## tetragonal KHf2Sb2O in P4/mbm
r2SCAN results
net moment: 0.00 μB per atom

## Rb3Zn4InF12 in Im-3m
r²SCAN+rVV10 results
energy of formation: -2.72 eV per atom

## tetragonal Ti2CN in I41/amd, (001) face
r2SCAN results
surface energy: 1.64 J/m²

## tetragonal Rb2UO4 in I4/mmm
r²SCAN+U results
energy of formation: -2.93 eV per atom
expt.: formation enthalpy -1923 kJ/mol, or -2.847 eV/atom (298.15 K, solution calorimetry)